Computed values

1. aluminium antimonide (space group #216), (110) face, 6.6 Å thin film: MS2 conduction band minimum below the vacuum level 4.9 eV [expt.: electron affinity = 3.6 eV ((110) face, photoelectric threshold minus the band gap)]
2. MoTaTe4 (space group P-6m2): rev-vdW-DF2 DOS within ~0.4 eV of EF 0.444 states/eV per atom
3. ZrGeO4 (space group I41/a): PET-OMat-S (machine-learned potential) average volume per atom 11 Å³ per atom [expt.: volume = 10.41 Å³/atom (diffraction)]
4. rubidium hexafluoronickelate(IV) (space group #225): DFT-PBEsol theoretical maximum bandgap in the neighbourhood of the Fermi energy 5.046 eV, theoretical energy of the lowest unoccupied state relative to the highest occupied state 1.813 eV
5. TaVO5 (space group #11), (010) face, 9.3 Å thin film: DFT (r2SCAN) E_vac − E_VBM 6.7 eV
6. ordered WS1.5Se0.5 (space group #8): PBE+D3(BJ) cell parameter a 12.43 angstrom, b-axis length 3.189 angstrom, lattice parameter c 11.03 angstrom, volumetric mass density 8.334 g/cm3, mean nearest-neighbour distance 2.425 angstrom, angle between the a and c axes of the conventional cell 98.30 degrees
7. NbSiC2 (space group #160), (11-20) face, 6.4 Å thin film: DFT-PBEsol mean nearest-neighbour distance 1.887 angstrom, slab thickness between the outermost nuclei 4.832 angstrom, minimum nearest-neighbour distance 1.801 angstrom
8. rock-salt rubidium chloride: LAK average volume per atom 35 Å³ per atom [expt.: volume = 35.63 Å³/atom (diffraction)]